Computed values

formula & symmetry & lab value & theory & V/N [Å³ per atom] \\
\hline
monoclinic BiAsO4 & P21/c, no. 14 & volume 13.35 Å³/atom (diffraction) & hybrid DFT (HSE06) & 13.7 \\
hexagonal Li2BeMo2Si3N8 & P63/mmc, no. 194 & - & r2SCAN+rVV10 & 9.1 \\
hexagonal Ti3C & P-6m2, no. 187 & - & DFT (r2SCAN) & 14.3 \\
monoclinic TlZrF7 & P21/c, no. 14 & - & DFT (PBEsol) & 14.8 \\
monoclinic Ti21W2O48 & P2/m, no. 10 & - & r2SCAN+U & 10.7 \\
rhombohedral Lu15Co19Ni14 & R3m, no. 160 & - & DFT (r2SCAN) & 14.4 \\
tetragonal La4Ga2O & I4/mmm, no. 139 & - & DFT (r2SCAN) & 27.8 \\
orthorhombic Cu7Se4 & Cmm2, no. 35 & - & DFT (r2SCAN) & 16.3 \\
orthorhombic Zr4Ge2Bi & Cmce, no. 64 & - & DFT (r2SCAN) & 21.2 \\
hexagonal Zr2(CN2)N2 & P63/mmc, no. 194 & - & DFT (r2SCAN) & 12.6 \\
BaSrTaNbO7 & Cm & - & DFT (r2SCAN) & 14.4 \\
tetragonal VAg6Al2 & I4/mmm, no. 139 & - & DFT (r2SCAN) & 16.3 \\
orthorhombic Cr2MnC2 & Pnma, no. 62 & - & DFT (r2SCAN) & 9.1 \\
hexagonal ordered Hf0.5Ti0.5N & P63/mmc, no. 194 & - & DFT (r2SCAN) & 10.6 \\
monoclinic Hf11Nb5N16 & Cm, no. 8 & - & DFT (r2SCAN) & 11.8 \\
monoclinic Hf6PtC4Cl3 & C2/m, no. 12 & - & DFT (r2SCAN) & 16.1 \\
orthorhombic BaSnS3 & Pnma, no. 62 & - & r2SCAN+rVV10 & 24.5 \\
trigonal NaZr3Nb6N6S6 & P-31m, no. 162 & - & DFT (PBEsol) & 15.3 \\
La8O8NS2F & P2/m & - & DFT (r2SCAN) & 18.3 \\
monoclinic PbSn3O8 & P2/m, no. 10 & - & r2SCAN+rVV10 & 12.5 \\
Sc2PbC MAX phase & - & - & DFT (r2SCAN) & 18.8 \\
monoclinic YBiO4 & P2/c, no. 13 & - & DFT (r2SCAN) & 13.2 \\
Na6Bi2O & C2/c & - & r2SCAN+rVV10 & 24.6 \\
monoclinic Li6ZnSi3Te2Se8 & C2, no. 5 & - & r2SCAN+rVV10 & 23.6 \\
SbF3 & Ama2 & volume 16.76 Å³/atom (diffraction) & optB86b-vdW & 16.0 \\
monoclinic La2BC & C2/m, no. 12 & - & DFT (r2SCAN) & 23.9 \\
BaCa7Cd2O10 & R-3m & - & hybrid DFT (HSE06) & 14.2 \\
orthorhombic BaCuInS3 & Cmcm, no. 63 & - & DFT (r2SCAN) & 22.2 \\
monoclinic Na2Tl5Ag3Mg2Hg2S14 & C2/m, no. 12 & - & DFT (r2SCAN) & 20.9 \\
Ga16Al15Ge2As31 & R3m & - & r2SCANh & 22.7 \\
monoclinic ordered PtSn0.25Si0.75 & P21, no. 4 & - & DFT (r2SCAN) & 16.7 \\
HfSb & Cmcm & - & DFT (r2SCAN) & 22.9 \\